| Crystal | Symmetry | Case | Method | Remark | Result | experimental value |
|---|---|---|---|---|---|---|
| hafnium zirconium platinum selenide (HfZr2PtSe8) | P2/m, no. 10 | - | r2SCAN+D3(BJ) | - | computed smallest direct gap 0.807 eV | - |
| RbNCO | R3m, no. 160 | - | r²SCAN | without LO-TO splitting | highest zone-center phonon 2221 cm-1 | - |
| Pd4CuAgSn2 intermetallic | P4/nmm, no. 129 | - | r²SCAN | doubtful: two programs disagree under PBEsol | reflectance at 589 nm 58.44 %; refractive index at 589 nm 1.191 | - |
| NbRuCu intermetallic | I4mm, no. 107 | - | r²SCAN | - | computed band gap 0.0 eV | - |
| MnSn2O2Cl2 | C2/m, no. 12 | UUD spin structure | rev-vdW-DF2 | - | largest spin moment on one atom 4.362 μB; energy relative to the parallel start -19.84 meV per Mn atom | - |
| ordered In0.5Ga0.5Sb0.5As0.5 | Cm, no. 8 | at p = 0.5 GPa | SevenNet-l3i5 (machine-learned potential) | - | volume 29 Å³/atom | - |
| strontium ruthenium aluminum oxide (Sr2RuAlO6) | Fm-3m, no. 225 | - | WC | not the ground state | magnetic moment 0.3 μB/atom | - |
| Ti2VAu | P42/mmc | - | PBEsol+SOC | - | computed band gap 0.0 eV | - |
| C4H8I4Sn | P-42_1c, no. 114 | ε_biax = +0.5% in the (110) plane | LDA | - | volume 17 Å³/atom | unstrained C4H8I4Sn (P-421c): volume = 19.25 Å³/atom (298 K, diffraction) |
| FePdPt2Ni4 intermetallic | P-4m2, no. 115 | at p = 12 GPa | PBEsol+SOC | - | magnetic moment 0.8 μB/atom | - |
| InAl5P2As4 | P3m1, no. 156 | at p = 1 GPa | GGA-PBEsol | - | electron effective mass 0.34 m_e | - |
| molybdenum oxide (MoO3) | Cmcm, no. 63 | +1% strain applied along the [100] axis | GW (G0W0 from r2SCAN) | - | computed band gap 0.7 eV | unstrained MoO3 (orthorhombic alpha-MoO3, Pnma): band gap = 3.2 eV |
| AlNbRu4Co2 | Pmm2 | - | SevenNet-0 (machine-learned potential) | doubtful: it relaxed to a cell whose proportions differ from the given one's by over 8% | volume 14 Å³/atom | - |
| potassium barium bismuth oxide (KBa2BiO5) | Immm, no. 71 | - | HSE | - | lattice constant a 4.271 Å; lattice constant b 6.482 Å; lattice constant c 12.14 Å; density 5.956 g/cm³; mean distance to the nearest neighbour 2.329 Å; shortest distance from Bi to its first shell of neighbours 2.095 Å | - |
| Pb3GeO5 | P-43m, no. 215 | - | LDA | - | hole mass (harmonic mean over directions) 0.709 m_e | - |
| YAg2Si2 | I4/mmm | - | PET-OMAD-S (machine-learned potential) | - | bulk modulus 105 GPa | - |
| C8H12N4 | P-1, no. 2 | +1.2% strain applied along the [001] axis | SCAN0 | - | computed smallest direct gap 5.981 eV | - |
| PrPtPdGa intermetallic | P6_3mc, no. 186 | - | PET-OMat-S (machine-learned potential) | - | shear modulus (Hill average) 32.67 GPa; Young's modulus (Hill average) 87.98 GPa; elastic constant C11 162.0 GPa; elastic constant C12 93.59 GPa; elastic constant C13 65.85 GPa; elastic constant C33 112.1 GPa | - |
| Ti5Ge | P-62m | - | PBEsol+DMFT | - | computed band gap 0.0 eV | - |
| NdAgIn3 intermetallic | I4mm, no. 107 | - | PET-OMat-S (machine-learned potential) | - | bulk modulus 60 GPa | - |
| ordered HgS0.5Se0.25Te0.25 | P-4m2, no. 115 | - | PET-OMAD-S (machine-learned potential) | - | volume 28 Å³/atom | - |
| barium lead tungsten oxide (Ba2PbWO6) | C2/m, no. 12 | - | r²SCAN | - | elastic Debye temperature 259.5 K | - |
| Ir3Rh2 intermetallic | I4/mmm, no. 139 | - | MS-B86bl | - | density of states within about 0.2 eV of the Fermi level 1.039 states/eV per atom | - |
| Cu3AgCd2Si2S4Te4 | C2, no. 5 | - | MACE-MPA-0 (machine-learned potential) | - | volume 25 Å³/atom | - |